Calculated properties

[r2SCAN meta-GGA] orthorhombic RhMg2B6 (space group Pbam, No. 55): formation energy per atom = -0.3 eV per atom
[HSE06 hybrid DFT] wurtzite manganese telluride (space group P6_3mc, No. 186): theoretical minimum direct energy gap = 3.10 eV, bandgap calculated with spin–orbit coupling (SOC) = 2.81 eV, ρ_calc = 4.66 g/cm³, energy relative to competing phases = -195 meV/atom [experimental value: MnTe (P63mc): smallest direct gap = 2.7 eV (film, UV-Vis absorption), band gap = 2.4 eV (film, UV-Vis absorption); MnTe (hexagonal, P63/mmc): density = 6 g/cm³ (298 K)]
[r2SCAN meta-GGA] trigonal PbPt8 (space group P-3m1, No. 164), no spin: volume per atom = 16 Å³ per atom
[HSE06 hybrid DFT] rhombohedral ordered BaZr0.5Ti0.5O3 (space group R-3m, No. 166): net magnetic moment μ = 0.0 Bohr magnetons per atom
[r2SCAN meta-GGA] Ti9Mo6N14 (space group P63/mcm): formation energy per atom = -1.3 eV per atom
[r2SCAN meta-GGA] cubic ordered CsBa0.5Ca0.5H3 (space group Fm-3m, No. 225), (311)-oriented surface: specific surface energy = 0.4 J m-2
[the study of doping limits (r2SCAN, against HSE06's band edges)] Sn3GeO8 (space group P2/m): Fermi-level limit for hole doping, measured upward from the top of the valence band = 1.11 eV, n-type Fermi-level limit below E_C = -2.05 eV
[BEEF-vdW] PtSnTe (space group Pbca), interstitial H: difference in total cell magnetic moment (with minus without one interstitial H atom) = 0.00 μB
[r2SCAN meta-GGA] tetragonal Ga5Ni8Fe2Nb (space group P4/mmm, No. 123): theoretical band gap = 0.0 eV
[HSE06 hybrid DFT] orthorhombic Zn2LiBS4 (space group Pnma, No. 62): theoretical minimum direct energy gap = 4.19 eV, ρ_calc = 3.20 g/cm³, energy relative to competing phases = 51 meV/atom
[r2SCAN meta-GGA] V3GaC2 (space group P63/mmc): ρ_calc = 6.31 g/cm³, energy relative to competing phases = -4 meV/atom, atomization energy per atom = 5.95 eV per atom, electronic DOS g(E_F) = 0.57 per eV per atom
[r2SCAN meta-GGA] UAl2Si (space group P4/mmm): bulk modulus K = 101 GPa
[r2SCAN meta-GGA] trigonal Al6Sc12BaN9 (space group P-31m, No. 162): ρ_calc = 3.46 g/cm³, energy relative to competing phases = 134 meV/atom, atomization energy per atom = 5.55 eV per atom, electronic DOS g(E_F) = 0.32 per eV per atom
[HSE06 with spin-orbit coupling] Cd2GeS4 (space group Fd-3m): HSE06 direct–fundamental gap difference including SOC = 0.00 eV, HSE06 energy gap without minus with spin-orbit interaction = 0.01 eV
[r2SCAN meta-GGA] rhombohedral Al6Ni9Si10 (space group R-3m, No. 166): ρ_calc = 4.93 g/cm³, energy relative to competing phases = 11 meV/atom, atomization energy per atom = 4.91 eV per atom, electronic DOS g(E_F) = 0.18 per eV per atom
[r2SCAN meta-GGA] BaCN2 (space group I4/mcm), (112) surface: E_vac − E_VBM = 3.8 eV
[RPBE] monoclinic GaPd2Ge (space group P2_1, No. 4), (100)-oriented surface: C adsorption energy (RPBE) = 3.86 eV, DFT-RPBE CH3 adsorption energy = 0.90 eV, RPBE adsorption energy of C relative to that of CH3 = 2.96 eV
[r2SCAN meta-GGA] Ce8ON7 (space group Fm-3m), no spin: theoretical band gap = 0.0 eV
[RPBE] cubic Hf3UC4 (space group I-43m, No. 217), (100)-oriented surface: N adsorption energy (RPBE) = -0.66 eV
[HSE06 hybrid DFT] InAl2N3 (space group Cc): theoretical minimum direct energy gap = 3.28 eV, bandgap calculated with spin–orbit coupling (SOC) = 3.22 eV
[HSE06 hybrid DFT] orthorhombic Ga2InN3 (space group Cmc2_1, No. 36): formation energy per atom = -0.3 eV per atom
[r2SCANh] orthorhombic sodium lanthanum titanate (space group Pmn2_1, No. 31): theoretical minimum direct energy gap = 3.49 eV, ρ_calc = 5.13 g/cm³, energy relative to competing phases = 23 meV/atom
[HSE06 hybrid DFT] orthorhombic potassium triniobate (space group Cmmm, No. 65): theoretical band gap = 2.9 eV [experimental value: KNb3O8 (Cmcm): optical gap = 3.06 eV (solid-state synthesis, photocatalyst powder)]
[r2SCAN+rVV10] rhombohedral Pb2Tl2S3 (space group R-3m, No. 166): theoretical minimum direct energy gap = 0.46 eV